Computed values

MgV5O12 [C2], +1% uniaxial strain along [100] | HSE12s | largest single-site spin moment (m_max): 2.314 μB | E(ε) − E(0): 0.334 meV atom⁻¹ | applied uniaxial stress (σ > 0 for tension): 0.852 GPa
monoclinic SrSnSe₂ [Cm, no. 8] | vdW-DF | calculated lowest direct bandgap: 0.726 eV
CdGaSbTe [R3m] | DFT-PBEsol | volume per atom: 31.2 Å³/atom
rhombohedral NaCrSe₂ [R-3m, no. 166] | OFR2 | volume per atom: 20.0 Å³/atom [experiment: volume 20.50 Å³/atom (300 K, diffraction)]
CsCl-type SrS, at p = 4.5 GPa | hybrid DFT (HSE06) | calculated lowest direct bandgap: 2.835 eV | reciprocal of the direction-averaged inverse hole effective mass: 0.399 m_e [experiment: SrS (phase not stated) at ambient pressure: smallest direct gap 4.83 eV (2 K, at X)]
tetragonal ordered AgAl₀.₅Ga₀.₅S₂ [I-42m, no. 121] | MACE-MPA-0 (machine-learned potential) | ΔHf: -0.61 eV atom⁻¹
chalcopyrite CdGeAs2 [I-42d], at 1 GPa | vdW-DF-C09 | calculated band gap Eg: 0.00 eV [experiment: CdGeAs2 (chalcopyrite, I-42d) at ambient pressure: band gap 0.53 eV (298 K)]
triclinic SrSbS₄ [P-1, no. 2], (001) plane strained biaxially by +3%, remaining dimensions unchanged | r2SCANh | calculated lowest direct bandgap: 1.948 eV
tetragonal Ni₁₂MgSi₃ [P4/mmm, no. 123] | DFT (r2SCAN) | calculated band gap Eg: 0.00 eV
cubic Pd₃Cd₇ [Im-3m, no. 229], using the Pd₃Ga₇ cell parameters | TM | calculated band gap Eg: 0.00 eV
cubic VMnFeSn [F-43m, no. 216] | DFT-PBEsol | elastic stiffness coefficient c44: 100.6 GPa | Poisson's ratio (Hill): 0.301 | longitudinal sound speed in the polycrystalline material: 6.323 km s⁻¹ | vt (polycrystal): 3.372 km s⁻¹ | elastic-constant Debye temperature TD: 478.7 K
rhombohedral ordered Mg₀.₅Hg₀.₂₅Zn₀.₂₅Te [R3m, no. 160] | DFT-PBEsol | elastic stiffness coefficient c13: 27.40 GPa | elastic stiffness coefficient c33: 69.80 GPa | elastic stiffness coefficient c44: 11.58 GPa | Poisson's ratio (Hill): 0.344 | longitudinal sound speed in the polycrystalline material: 3.337 km s⁻¹ | vt (polycrystal): 1.627 km s⁻¹